Simulation summary

Q: What does r2SCAN meta-GGA give for tetragonal As2CuGa3Se2 (P-4m2)?
A: The V_zz at the Cu nucleus is -1.30 ×10²¹ V/m², the EFG asymmetry parameter η at the Cu site is 0.00, the abs(C_Q) for Cu is 6.92 MHz, the maximum copper nuclear quadrupole resonance (NQR) frequency is 3.46 MHz, the V_zz at the As nucleus is 0.61 ×10²¹ V/m² and the EFG asymmetry parameter η at the As site is 0.92.

Task: estimate the r2SCAN meta-GGA result for tetragonal As2CuFeSr (I-4m2).
Answer: volume 19.9 Å3/atom

Task: estimate the r2SCAN meta-GGA result for monoclinic Cu2NiSe4Sn (C2).
Answer: N(E_F) with SOC 0.11 per eV per atom

Q: What does r2SCAN meta-GGA give for orthorhombic CaO3Zr (Pbam)?
A: The heat of formation is -3.57 eV per atom.
In experiments on CaO3Zr (Pnma), the formation enthalpy is -1767 kJ/mol (298 K, Kubaschewski's thermochemical tables).

Task: estimate the r2SCAN meta-GGA result for rhombohedral B4CaO12Sc3 (R32).
Answer: second-order elastic constant C11 275 GPa, second-order elastic constant C12 131 GPa, second-order elastic constant C13 92.1 GPa, second-order elastic constant C33 158 GPa, second-order elastic constant C44 43.9 GPa and second-order elastic constant C14 28.7 GPa

Q: What does r2SCAN meta-GGA give for orthorhombic Mg5Rh6V (Cmmm)?
A: The maximum ρλ over the transport axes is 13.1 ×10⁻¹⁶ Ω m².

Q: What does r2SCAN meta-GGA give for BaSrIn2 (Pmm2)?
A: The interband part of Im ε(ω) at a photon energy of 0.5 eV is 18, the interband part of Im ε(ω) at a photon energy of 0.75 eV is 26, the interband part of Im ε(ω) at a photon energy of 1 eV is 30, the interband part of Im ε(ω) at a photon energy of 1.25 eV is 26, the interband part of Im ε(ω) at a photon energy of 1.5 eV is 18 and the interband part of Im ε(ω) at a photon energy of 2 eV is 19.

Task: estimate the r2SCAN+rVV10 result for orthorhombic ClK3OS3W (Pca21).
Answer: mean Bader basin volume V_Bader of K 20.7 Å^3, mean Bader basin volume V_Bader of W 14.2 Å^3, mean Bader basin volume V_Bader of O 16.6 Å^3, mean Bader basin volume V_Bader of S 35.5 Å^3 and mean Bader basin volume V_Bader of Cl 36.4 Å^3

Task: estimate the r2SCAN meta-GGA result for Sc4Pd3Zn2 (C2/m).
Answer: mean Bader basin volume V_Bader of Sc 11.6 Å^3, mean Bader basin volume V_Bader of Pd 25.1 Å^3 and mean Bader basin volume V_Bader of Zn 19.5 Å^3

Task: estimate the r2SCAN meta-GGA result for tetragonal AlPd12Zr3 (P4/mmm).
Answer: average Bader charge of Zr 1.81 e, average Bader charge of Pd -0.59 e and average Bader charge of Al 1.60 e

Task: estimate the r2SCAN+rVV10 shifted to the HSE06 gap result for orthorhombic PbTe (Cmcm).
Answer: theoretical absorption onset energy minus bandgap 0.42 eV, optical absorption edge at 10 μm⁻¹ (direct transitions only) 1.72 eV, 589 nm absorption coefficient due to k-conserving transitions 62 per μm and ideal solar cell efficiency η (thickness L = 0.5 μm, direct absorption) 20.8 %

Task: estimate the r2SCAN+U result for Sr2NiNbO6 (I4/m).
Answer: abs(C_Q) for Ni 17.7 MHz, maximum nickel nuclear quadrupole resonance (NQR) frequency 8.83 MHz, V_zz at the Nb nucleus -4.52 ×10²¹ V/m², EFG asymmetry parameter η at the Nb site 0.00, abs(C_Q) for Nb 35.0 MHz and maximum niobium nuclear quadrupole resonance (NQR) frequency 5.83 MHz

Q: What does HSE06 hybrid DFT give for monoclinic AuFeSb6 (C2/m)?
A: The theoretical band gap E_g is 0.00 eV.

Task: estimate the HSE06 hybrid DFT result for tetragonal In2Te4Zn (I-42m).
Answer: theoretical minimum direct band gap 1.45 eV, theoretical band gap with SOC 1.14 eV and theoretical lowest direct energy gap with spin–orbit effects 1.14 eV
As measured, In2Te4Zn (I-4) has a band gap of 1.4 eV (roughly, a direct gap, at an unstated temperature, by optical absorption). As measured, In2Te4Zn (phase not stated) has a smallest direct gap of 1.9 eV (85 K, unpolarized, reflection).

Task: estimate the r2SCAN+rVV10 result for Ni2(m-dobdc) (C8H2Ni2O6).
Answer: volume 23.8 Å3/atom

Q: What does r2SCAN+U+rVV10 give for monoclinic F3InV (C2/m)?
A: The volume is 16.6 Å3/atom.

Q: What does r2SCAN+rVV10 give for tetragonal AuCuIn2Te4 (I-42m)?
A: The NN Cu–Te separation is 2.56 angstrom, the NN Au–Te separation is 2.73 angstrom and the NN In–Te separation is 2.82 angstrom.

Task: estimate the r2SCAN meta-GGA result for orthorhombic Ca2Cl3GeLaS4 (Cmc21).
Answer: mean Bader basin volume V_Bader of Ca 13.4 Å^3, mean Bader basin volume V_Bader of La 20.7 Å^3, mean Bader basin volume V_Bader of Ge 12.2 Å^3, mean Bader basin volume V_Bader of S 28.0 Å^3 and mean Bader basin volume V_Bader of Cl 29.4 Å^3

Q: What does r2SCAN+rVV10 give for orthorhombic Cl3I2Np (Imm2)?
A: The V_zz at the I nucleus is 22.0 ×10²¹ V/m², the EFG asymmetry parameter η at the I site is 0.04, the abs(C_Q) for I is 366 MHz and the maximum iodine nuclear quadrupole resonance (NQR) frequency is 110 MHz.

Task: estimate the r2SCAN meta-GGA result for trigonal CN2NdO2Tb (P3m1).
Answer: volume 14.9 Å3/atom

Q: What does r2SCAN meta-GGA give for rhombohedral IrMg4Pt2 (R-3m)?
A: The second-order elastic constant C11 is 182 GPa, the second-order elastic constant C12 is 84.1 GPa, the second-order elastic constant C13 is 65.9 GPa, the second-order elastic constant C33 is 168 GPa, the second-order elastic constant C44 is 33.2 GPa and the second-order elastic constant C14 is -4.9 GPa.

Task: estimate the r2SCAN+rVV10 result for hexagonal Ba2CuNiSb2 (P-6m2).
Answer: average Bader charge of Ba 1.28 e, average Bader charge of Ni -0.40 e, average Bader charge of Cu -0.24 e and average Bader charge of Sb -0.96 e

Q: What does r2SCAN meta-GGA give for orthorhombic GaRh6Sc5 (Immm)?
A: The small-sphere absorption in water over the 400–700 nm range is 20 μm²/μm³ and the small-sphere absorption in water over the 700–1350 nm range is 5.4 μm²/μm³.

Task: estimate the r2SCAN meta-GGA result for monoclinic InMgSn (P2/m).
Answer: interband part of Im ε(ω) at a photon energy of 3 eV 9.8 and interband part of Im ε(ω) at a photon energy of 5 eV 2.0